r2SCAN run on euclase (BeAlSiO₄(OH)) finished: bulk modulus = 158 GPa [observed: bulk modulus = 159 GPa (euclase, single crystal, isothermal, pressure derivative assumed 4, static compression)]
HSE06 run on spinel ZnSc₂S₄ finished: E_form = -1.80 eV atom⁻¹
vdW-DF-cx run on AgTe (space group Pnma) finished: cell length a = 19.994 Å, unit-cell parameter b = 8.850 Å, c = 4.495 Å [observed: a = 20.1, b = 8.882, c = 4.614 Å (diffraction, on the paper's own axes)]
revPBE run on tetragonal EuIr₂Si₂ (space group #139) finished: V/N = 17.5 Å^3/atom [observed: volume = 16.78 Å³/atom (diffraction)]